{"formula": "S3 Sb4 Se3", "sg": "Pmn21, No. 31", "case": "nanosheet, 1 monolayer", "xc": "HSE06@PBE", "remark": "doubtful", "ionization potential [eV]": 5.68}
{"formula": "Bi2ScSbSe2Te4", "case": "neutral Te vacancy (next to 1 Sb and 2 Sc) in a sheet, 20-atom cell", "xc": "r2SCAN meta-GGA", "ionization potential [eV]": 5.09}
{"formula": "β-LiAsSe2", "case": "(010) slab, film thickness 5.4 Å", "xc": "GGA-PBEsol", "ionization potential [eV]": 5.32}
{"formula": "Pb1 Sb2 Te4", "case": "nanosheet", "xc": "GGA-PBEsol", "ionization potential [eV]": 5.06}
{"formula": "α-SnSe", "sg": "Pnma, No. 62", "case": "nanosheet, 3-layer-thick film", "measured": "SnSe (orthorhombic (GeS-type, Pnma)): ionisation energy = 4.92 eV ((100) face, XPS secondary cut-off)", "xc": "optB86b-vdW", "ionization potential [eV]": 4.48}
{"formula": "Al4 As5 Ga1", "sg": "I-4, No. 82", "case": "(100) slab, film thickness 13.5 Å", "xc": "r2SCAN meta-GGA", "ionization potential [eV]": 5.11}
{"formula": "Al1 In1 Sb2", "sg": "I-42d, No. 122", "case": "(110) slab, film thickness 9.0 Å", "xc": "GGA-PBEsol", "ionization potential [eV]": 4.76}
{"formula": "Br1 Mo1 S1", "sg": "F-43m, No. 216", "case": "(001) slab, film thickness 15.1 Å", "xc": "GGA-PBE", "ionization potential [eV]": 4.95}
{"formula": "O6 Sr2 Ti1 Zr1", "sg": "I4/m, No. 87", "case": "(100) slab, film thickness 8.5 Å", "xc": "GGA-PBE", "ionization potential [eV]": 5.95}
{"formula": "TlInS2-II", "sg": "R-3m, No. 166", "case": "(11-20) slab, film thickness 7.7 Å", "xc": "DFT-LDA", "ionization potential [eV]": 5.66}
{"formula": "In2 O7 Si2", "sg": "C2/m, No. 12", "case": "(110) slab, film thickness 5.2 Å", "xc": "HSE06@PBE", "ionization potential [eV]": 8.62}
{"formula": "Bi2 Te3", "sg": "R-3m, No. 166", "case": "nanosheet, 2-layer-thick film", "measured": "Bi2 Te3 (R-3m): ionisation energy = 5.3 eV (photoemission threshold)", "xc": "HSE06@PBE", "ionization potential [eV]": 5.08}
{"formula": "In1 Te1", "sg": "R3m, No. 160", "case": "nanosheet, 2-layer-thick film", "xc": "LAK", "remark": "doubtful", "ionization potential [eV]": 5.16}
{"formula": "HfZr2Se6", "sg": "R-3", "case": "sheet, 4 layers", "xc": "HSE06@PBE", "ionization potential [eV]": 6.01}
{"formula": "I4 Mg1 Zn1", "sg": "P2/m, No. 10", "case": "nanosheet, 2-layer-thick film", "xc": "rev-vdW-DF2", "ionization potential [eV]": 6.37}
{"formula": "Al1 As1 In1 Sb1", "sg": "P3m1, No. 156", "case": "(11-20) slab, film thickness 6.5 Å", "xc": "r2SCAN meta-GGA", "ionization potential [eV]": 5.33}